First-principles data

Calculations on ordered Rb0.5Li0.5Cl (space group P4/nmm) with r2SCAN+rVV10 (remark: without LO-TO splitting) yield an ω_max(Γ) of 408 1/cm.
Experimentally, SiO2 (rutile (stishovite), P42/mnm) has a highest zone-centre phonon of 967 cm⁻¹ (Raman scattering). With r2SCAN+rVV10, we obtain for SiO2 (silica) (space group C2/m) (remark: without LO-TO splitting) an ω_max(Γ) of 1198 1/cm.
Calculations on F6K3Tb (space group R3) with r2SCAN (remark: without LO-TO splitting) yield an ω_max(Γ) of 465 1/cm.
With r2SCAN, we obtain for FrTaB2O6 (space group Pmn21) (remark: without LO-TO splitting) an ω_max(Γ) of 1525 1/cm.
With r2SCAN, we obtain for CsHfLiSe3 (space group Cmcm) (remark: without LO-TO splitting) an ω_max(Γ) of 451 1/cm.
With r2SCAN, we obtain for Na2HfF6 (sodium hexafluorohafnate) (space group P-3m1) (remark: without LO-TO splitting) an ω_max(Γ) of 618 1/cm.
Calculations on defect chalcopyrite HgGa2Se4 (space group I-4) with r2SCAN+rVV10 (remark: without LO-TO splitting) yield an ω_max(Γ) of 261 1/cm.
Calculations on As2K4OSr2 (space group I4/mmm) with r2SCAN+rVV10 (remark: without LO-TO splitting) yield an ω_max(Γ) of 378 1/cm.
With r2SCAN, we obtain for CsAsO3 (space group Pma2) (remark: without LO-TO splitting) an ω_max(Γ) of 956 1/cm.
With r2SCAN, we obtain for CsVTeO6 (space group Ima2) (remark: without LO-TO splitting) an ω_max(Γ) of 1000 1/cm.
With r2SCAN+rVV10, we obtain for ClNbO4 (space group C2) (remark: without LO-TO splitting) an ω_max(Γ) of 837 1/cm.
With r2SCAN, we obtain for tetradymite-type SSb2Te2 (space group R-3m) (remark: without LO-TO splitting) an ω_max(Γ) of 209 1/cm.
With r2SCAN, we obtain for Bi2S2Se (space group P-3m1) (remark: without LO-TO splitting) an ω_max(Γ) of 256 1/cm.
With r2SCAN, we obtain for matlockite-type calcium fluorochloride (remark: without LO-TO splitting) an ω_max(Γ) of 348 1/cm.
Calculations on S6Sb2SnTl2 (space group P-3) with r2SCAN+rVV10 (remark: without LO-TO splitting) yield an ω_max(Γ) of 358 1/cm.
With r2SCAN+rVV10, we obtain for H6Na2O6Zr (space group P-3) (remark: without LO-TO splitting) an ω_max(Γ) of 3665 1/cm.
With r2SCAN+rVV10, we obtain for SnTe4ThTl2 (space group C2/m) (remark: without LO-TO splitting) an ω_max(Γ) of 138 1/cm.
With r2SCAN, we obtain for CsSmHf2O6 (space group Pmc21) (remark: without LO-TO splitting) an ω_max(Γ) of 801 1/cm.
With r2SCAN+rVV10, we obtain for LiYSe2 (space group R-3m) (remark: without LO-TO splitting) an ω_max(Γ) of 275 1/cm.
With r2SCAN, we obtain for Rb2SnO3 (rubidium stannate) (space group Cmcm) (remark: without LO-TO splitting) an ω_max(Γ) of 684 1/cm.
Calculations on Ho2MgO6Ti (space group P21/c) with PBEsol (remark: without LO-TO splitting) yield an ω_max(Γ) of 716 1/cm.
Calculations on ordered Na1.5Li0.5BeF4 (space group C2/c) with PBEsol (remark: without LO-TO splitting) yield an ω_max(Γ) of 956 1/cm.
Calculations on Cs2HfF6 (space group Amm2) with r2SCAN (remark: without LO-TO splitting) yield an ω_max(Γ) of 536 1/cm.
With r2SCAN, we obtain for Cs2NaO8Ta (space group I-42m) (remark: without LO-TO splitting) an ω_max(Γ) of 896 1/cm.